Computed values

- monoclinic Fe$_{3}$Se$_{4}$ (C2/m), -1% axial strain in the [100] direction: LAK average DOS within approximately ±0.2 eV of the Fermi level 0.444 states/eV per atom, spin polarisation near the Fermi level -9.04 %, maximum local spin moment 2.364 μB; vs experiment: unstrained Fe3Se4 (monoclinic Cr3S4 type, C2/m): ordered moment 2.89 μB (powder, for Fe, 4.2 K, neutron diffraction)
- tetragonal OsCs$_{3}$S$_{4}$ (I4/mmm): TASK average DOS within approximately ±0.2 eV of the Fermi level 0.648 states/eV per atom, spin polarisation near the Fermi level 96.12 %, maximum local spin moment 0.919 μB
- monoclinic Bi$_{2}$InCu$_{2}$ (P2$_{1}$/m): GGA-PBEsol (remark: doubtful) average DOS within approximately ±0.2 eV of the Fermi level 0.372 states/eV per atom
- tetragonal Fe$_{3}$Ta$_{2}$Zr (P4/mmm), (001) biaxial strain, ε = +1.2%: GGA-PBEsol average DOS within approximately ±0.2 eV of the Fermi level 0.784 states/eV per atom, spin polarisation near the Fermi level 62.18 %, maximum local spin moment 0.884 μB, magnetocrystalline anisotropy energy (positive for an easy axis) 0.019 meV per atom, uniaxial magnetocrystalline anisotropy constant K$_{u}$ (positive for easy axis) 0.212 MJ/m³, atomic orbital magnetic moment (most magnetic element) 0.026 μB
- rhombohedral YCaSeS (R3m): optB86b-vdW average DOS within approximately ±0.2 eV of the Fermi level 0.354 states/eV per atom, avg. Fermi velocity v$_{F}$ 6.155 10⁵ m/s
- trigonal Sn$_{2}$VS$_{5}$Se (P3m1): DFT-LDA average DOS within approximately ±0.2 eV of the Fermi level 0.249 states/eV per atom, spin polarisation near the Fermi level 88.37 %, maximum local spin moment 1.084 μB
- rhombohedral CuLaO$_{3}$ (R-3c), -3% axial strain in the [0001] direction: GGA-PBEsol average DOS within approximately ±0.2 eV of the Fermi level 0.274 states/eV per atom, strain energy 6.748 meV per atom, σ$_{uniaxial}$ (tensile > 0) -6.181 GPa
- monoclinic NiCoNb$_{2}$Si$_{4}$ (Pm): optPBE-vdW average DOS within approximately ±0.2 eV of the Fermi level 0.425 states/eV per atom
- Zr3TaC2N2 (R-3m), +1% biaxial strain in the (0001) plane: GGA-PBEsol average DOS within approximately ±0.2 eV of the Fermi level 0.297 states/eV per atom, strain energy 3.704 meV per atom, average in-plane stress (tensile positive) 5.104 GPa
- tetragonal Al$_{3}$Ag$_{4}$ (I4mm): BEEF-vdW (remark: doubtful) average DOS within approximately ±0.2 eV of the Fermi level 0.424 states/eV per atom
- Ca2Ir4ZnPb3 (P-4m2): TM average DOS within approximately ±0.2 eV of the Fermi level 0.530 states/eV per atom
- tetragonal CuNb$_{2}$Hf (P4/mmm), cell parameters taken from HfZr$_{2}$Cu: GGA-PBEsol average DOS within approximately ±0.2 eV of the Fermi level 1.150 states/eV per atom, avg. Fermi velocity v$_{F}$ 2.928 10⁵ m/s, C$_{11}$ 136.4 GPa, C$_{12}$ 50.45 GPa, C$_{13}$ 103.7 GPa, C$_{33}$ 97.60 GPa
- MgZrPd (P-62m): DFT-LDA average DOS within approximately ±0.2 eV of the Fermi level 0.816 states/eV per atom
- monoclinic Mo$_{2}$S$_{3}$ (P2$_{1}$/m), (001) biaxial strain, ε = +2.25%: r²SCAN (remark: doubtful: the average over energy may be far from the value at the Fermi level itself, and can even change the other way) average DOS within approximately ±0.2 eV of the Fermi level 0.399 states/eV per atom
- In4N2AsSb (P-4m2), +0.5% uniaxial strain along [100]: GGA-PBEsol average DOS within approximately ±0.2 eV of the Fermi level 0.260 states/eV per atom, strain energy 0.091 meV per atom, σ$_{uniaxial}$ (tensile > 0) 0.363 GPa
- Ni2Nb2Si3Ge (P4mm), on the lattice of Ni2Mo2Si3Ge: r²SCAN average DOS within approximately ±0.2 eV of the Fermi level 0.633 states/eV per atom
- PbFe2F6 (P-31m): WC average DOS within approximately ±0.2 eV of the Fermi level 0.919 states/eV per atom, spin polarisation near the Fermi level -100 %, maximum local spin moment 3.662 μB
- monoclinic MoHf$_{2}$ (C2/m), cell parameters taken from Ti$_{2}$Mo: GGA-PBEsol average DOS within approximately ±0.2 eV of the Fermi level 0.852 states/eV per atom
- monoclinic SnTiSe$_{2}$Te$_{2}$ (P2/m): rVV10 average DOS within approximately ±0.2 eV of the Fermi level 0.534 states/eV per atom, modulus of rigidity (Hill average) 10.93 GPa, E$_{Hill}$ 29.66 GPa, Poisson's ratio from the Hill-averaged bulk and shear moduli 0.357
- orthorhombic IrCuMo$_{4}$WTa (Pmm2), (010) biaxial strain, ε = +3%: DFT-LDA (remark: doubtful: the average over energy may be far from the value at the Fermi level itself, and can even change the other way) average DOS within approximately ±0.2 eV of the Fermi level 1.139 states/eV per atom
- hexagonal SnZnNi$_{6}$ (P-6m2): v2-sregTM average DOS within approximately ±0.2 eV of the Fermi level 0.924 states/eV per atom, spin polarisation near the Fermi level -59.51 %, maximum local spin moment 0.265 μB
- rhombohedral Ga$_{2}$S$_{2}$Te (R-3m), (0001) biaxial strain, ε = -2%: DFT-LDA average DOS within approximately ±0.2 eV of the Fermi level 0.245 states/eV per atom, strain energy 8.605 meV per atom, average in-plane stress (tensile positive) -3.282 GPa
- CaBe2Ge2-type UCo$_{2}$P$_{2}$: GGA-PBEsol (remark: doubtful) average DOS within approximately ±0.2 eV of the Fermi level 1.367 states/eV per atom, spin polarisation near the Fermi level 84.42 %
- CaCu (Pm-3m), on the lattice of CaZn: DFT-LDA average DOS within approximately ±0.2 eV of the Fermi level 0.764 states/eV per atom, avg. Fermi velocity v$_{F}$ 5.932 10⁵ m/s